First-principles data

orthorhombic Y4AsBiSb2 (space group Cmmm), -3.6% biaxial strain in (001), no Poisson relaxation by r2SCAN -> electronic DOS in a window of about ±0.2 eV centered on the Fermi energy 0.123 states/eV per atom, strain-induced change in total energy 40.74 meV atom⁻¹, mean in-plane stress (negative in compression) -6.768 GPa
trigonal Cu2ThSb2 (copper thorium antimonide) (space group P-3m1) by PBEsol -> electronic DOS in a window of about ±0.2 eV centered on the Fermi energy 0.159 states/eV per atom, VRH shear modulus G 17.82 GPa, E_VRH 50.03 GPa, second-order elastic constant C11 171.9 GPa, second-order elastic constant C12 64.33 GPa, second-order elastic constant C13 47.64 GPa
trigonal intermetallic Pt2Al3 (space group P-3m1) by optB88-vdW -> E_form -1.03 eV atom⁻¹; vs measured: formation enthalpy -0.9846 eV/atom (quoted from the de Boer and Pretorius compilations)
rhombohedral ordered MgHf0.5Ti0.5O3 (space group R3) by SevenNet-0 (machine-learned potential) -> average volume per atom 11.1 Å³/atom
monoclinic Rb5InC2O6F2 (space group Pm) by PBEsol -> softest optical mode frequency at q = 0 (negative if unstable) -85.20 cm^-1, average electronic part of the relative permittivity 2.746, long-wavelength index of refraction (isotropic average) 1.657
trigonal BaMnWO6 (barium manganese tungsten oxide) (space group P312), uniaxially strained by +1% along [11-20] by HSE06 -> magnetization M 0.33 μB per atom
LiAu2Sn (space group Fm-3m) by vdW-DF-cx (remark: doubtful) -> Fermi velocity averaged over the Fermi surface 10.12 10⁵ m/s
trigonal Sn2GePb9 (space group P3m1) by LDA -> E_form 0.22 eV atom⁻¹
tetragonal CdCoSnSe4 (cadmium cobalt tin selenide) (space group I-4) by r²SCAN0 (remark: not the ground state) -> maximum local spin moment 2.653 μ_B
monoclinic LiHgBr3 (lithium mercury bromide) (space group C2/m), (001) plane strained biaxially by -1% by HSE06+D3(BJ) -> average volume per atom 27.5 Å³/atom
tetragonal K2MgGeSe4 (space group I-42m), +3.6% biaxial strain in (110), no Poisson relaxation by SevenNet-0 (machine-learned potential) -> strain-induced change in total energy 10.40 meV atom⁻¹, mean in-plane stress (negative in compression) 1.514 GPa
cubic intermetallic ScZrCo4 (space group F-43m) by PET-OMat-S (machine-learned potential) -> VRH shear modulus G 57.54 GPa, E_VRH 151.3 GPa, second-order elastic constant C11 201.8 GPa, second-order elastic constant C12 103.8 GPa, second-order elastic constant C44 64.02 GPa, Poisson's ratio ν_H in the Hill approximation 0.315
monoclinic Ga2B2N3As (space group Cm) by r2SCAN -> hole effective mass (harmonic mean over directions) 0.362 mₑ
W3Si5Ge (space group C2) by HSE06 -> highest Γ-point phonon frequency of the simulation cell 426.9 cm^-1, E_mix (ref. WSi2 and WGe2, both P6222) 15.52 meV atom⁻¹
LiSr2AgAs2 (space group P-6m2) by BEEF-vdW (remark: without LO-TO splitting) -> highest-frequency Γ mode without LO–TO splitting 292 cm^-1
monoclinic Ag2ZnSiS2Te2 (space group C2) by GW (G₀W₀@PBEsol) -> theoretical electronic band gap 1.45 eV
InNbF6 (space group Fm-3m) by vdW-DF -> average volume per atom 25.7 Å³/atom
HfCu3S4 (space group P-43m) by PBEsol -> average volume per atom 20.3 Å³/atom
tetragonal TiPd5Sb (titanium palladium antimonide) (space group P4/mmm) by r2SCAN -> average volume per atom 16.7 Å³/atom
KRhS2 (space group R-3m), on the lattice of AgRhS2 by TASK -> theoretical minimum vertical band gap 1.703 eV
orthorhombic AtBr3 (space group Cmc21) by PET-MAD-S 1.6+D3(BJ) (machine-learned potential) (remark: doubtful: it relaxed to a cell whose proportions differ from the given one's by over 8%; without LO-TO splitting) -> highest-frequency Γ mode without LO–TO splitting 193 cm^-1
L21 GdPd2In by optB88-vdW+U -> magnetization M 1.82 μB per atom
rhombohedral BaTa2As2O11 (space group R-3m), (11-20) plane strained biaxially by -1.2% by r²SCAN+SOC -> theoretical electronic band gap 3.25 eV
Cd2HgS2Te (space group Imm2), -1.5% biaxial strain in the (010) plane by PET-OMat-S (machine-learned potential) (remark: without LO-TO splitting) -> highest-frequency Γ mode without LO–TO splitting 261 cm^-1
trigonal Hf2TiSnC4 (hafnium titanium tin carbide) (space group P3m1) by vdW-DF-cx -> E_form -0.06 eV atom⁻¹
monoclinic Sr6As3ICl2 (space group C2/m) by r2SCAN -> mean bond length at the Cl site for 6-fold coordination 3.347 angstrom, mean bond length at the I site for 6-fold coordination 3.426 angstrom
brookite TiO2, uniaxially strained by -0.8% along [001] by r²SCAN+D3(BJ)-ATM (remark: without LO-TO splitting) -> highest-frequency Γ mode without LO–TO splitting 872 cm^-1; vs measured: unstrained TiO2 (rutile, P42/mnm): highest zone-centre phonon 826 cm⁻¹ (B2g, highest Raman-active mode)
trigonal HfTaPtSe6 (hafnium tantalum platinum selenide) (space group P3m1) by mBEEF (remark: doubtful: it includes the strain energy of another functional's geometry) -> E_form -0.80 eV atom⁻¹
LiGaS2 (space group I-42d), on the lattice of LiInS2 by r2SCAN -> theoretical electronic band gap 2.99 eV; vs measured: unstrained LiGaS2 (orthorhombic Pna21): band gap 4.15 eV (single crystal, optical absorption)
orthorhombic Hf2TiN3 (hafnium titanium nitride) (space group Immm) by LDA -> average volume per atom 10.5 Å³/atom
tetragonal intermetallic Mg2Y (space group I4/mmm) by PBEsol -> Debye temperature derived from elastic moduli 319.7 K
tetragonal Sr2GaO3H (space group I4mm) by PBEsol -> softest optical mode frequency at q = 0 (negative if unstable) 112.1 cm^-1, average electronic part of the relative permittivity 4.184, long-wavelength index of refraction (isotropic average) 2.046, double refraction (n_e − n_o) 0.002